DFT results

BiCsF₆Rb₂ (R3) / DFT-PBEsol / B0 24 GPa
PtRh₃ (P4/mmm), lattice parameters set to PtAu₃ values / DFT-r2SCAN / resistivity ρ at 300 K 25.5 uOhm cm
LiO₄RbS (F-43m) / DFT-HSE06 / average volume per atom 16.3 Å3/atom; vs observed: LiO4RbS (P21/c): volume = 15.06 Å³/atom (diffraction)
C₄Hf₂MoZr (Pmmm), lattice parameters set to Ti₂ZrMoC₄ values / DFT-r2SCAN / mean nearest-neighbor separation 2.193 Å / mean Hf-site bond distance (CN = 6) 2.216 Å
BaCdPt₄ (F-43m), under biaxial strain of +1% in the (001) plane / DFT-PBEsol (remark: without LO-TO splitting) / highest optical phonon frequency at Γ 202 cm⁻¹
HgMg₃S₄ (P-43m), +3% biaxial strain in (110), no Poisson relaxation / DFT-r2SCAN / static relative permittivity 9.5
AuClI₂Na₄ (P2/m) / r2SCAN+D4 / average electron effective mass 0.37 mₑ
Al₂LuSi₂ (P-3m1), under biaxial strain of -1.6% in the (0001) plane / PBEsol+D3 / average volume per atom 18.2 Å3/atom